First-principles data

(100)-oriented ordered In₀.₅Al₀.₅N surface (Pna2₁), 11.5 Å film / PBE / E_vac − E_VBM: 5.23 eV
MoFeSi₂ (P2₁) / r2SCAN / net magnetization: 0.45 μB/atom
vulcanite (CuTe), free-standing 2D crystal, 3 layers / PW91 / workfunction: 4.39 eV
Ti4VN5 (Immm), (001) surface, 7.4 Å film / LDA / workfunction: 3.40 eV
CrSiTe₃, free-standing 2D crystal / HSEsol / largest local magnetic moment (spin contribution): 3.429 μ_B
Mg₄P₂Se (P4/mmm), neutral Mg vacancy (next to 2 P and 2 Se), 28-atom cell / PBE+D3(BJ) / density of electronic states g(E) within roughly 0.4 eV on either side of the Fermi level: 0.450 states/eV per atom
Nb₂O₅ (Pmmn) / PBEsol / V/N: 13.9 A^3/atom; vs experimental value: Nb2O5 (C2/c): volume = 11.91 Å³/atom (diffraction)
ordered Mg₀.₇₅Zn₀.₂₅O (Pm), neutral O vacancy (site 3 of 4), 32-atom cell / WC / calculated largest energy gap near the Fermi level: 1.769 eV / calculated HOMO-LUMO energy gap ΔEHL: 1.769 eV
PtPdSe₂S₂ (P1̄) / MACE-MPA-0 (machine-learned potential) (remark: doubtful: it relaxed to a cell whose proportions differ from the given one's by over 8%) / V/N: 24.7 A^3/atom
NiPdCoRuSi₈ (Cm) / MACE-MPA-0 (machine-learned potential) / formation energy per atom: -0.34 eV per atom
Sc₂YN₃ (P2/m), neutral Y vacancy, 24-atom cell, from the pure elements / PW91 (remark: doubtful: it includes the strain energy of another functional's geometry) / E_form: 8.81 eV
ordered Cd₀.₅Zn₀.₅O (Cm), neutral Zn vacancy (site 3 of 3), 36-atom cell, from the pure elements / PBE / E_form: 5.19 eV
SnSe2 (I-42d), (110) surface, 8.2 Å film / PW91 (remark: doubtful: it includes the strain energy of another functional's geometry) / surface formation energy: 0.45 J m-2
(100)-oriented D022 Ga₃Nb surface, 3.8 Å film / PBEsol / density of electronic states g(E) within roughly 0.2 eV on either side of the Fermi level: 0.904 states/eV per atom
(111)-oriented L12 Ni₃Pt surface, 4.2 Å film / PBE / density of electronic states g(E) within roughly 0.2 eV on either side of the Fermi level: 1.795 states/eV per atom / degree of spin polarisation around EF: -77.93 % / largest local magnetic moment (spin contribution): 0.795 μ_B
SnHfSe₂Te₂ (Pm), free-standing 2D crystal, 2 layers / LDA / density of electronic states g(E) within roughly 0.2 eV on either side of the Fermi level: 0.264 states/eV per atom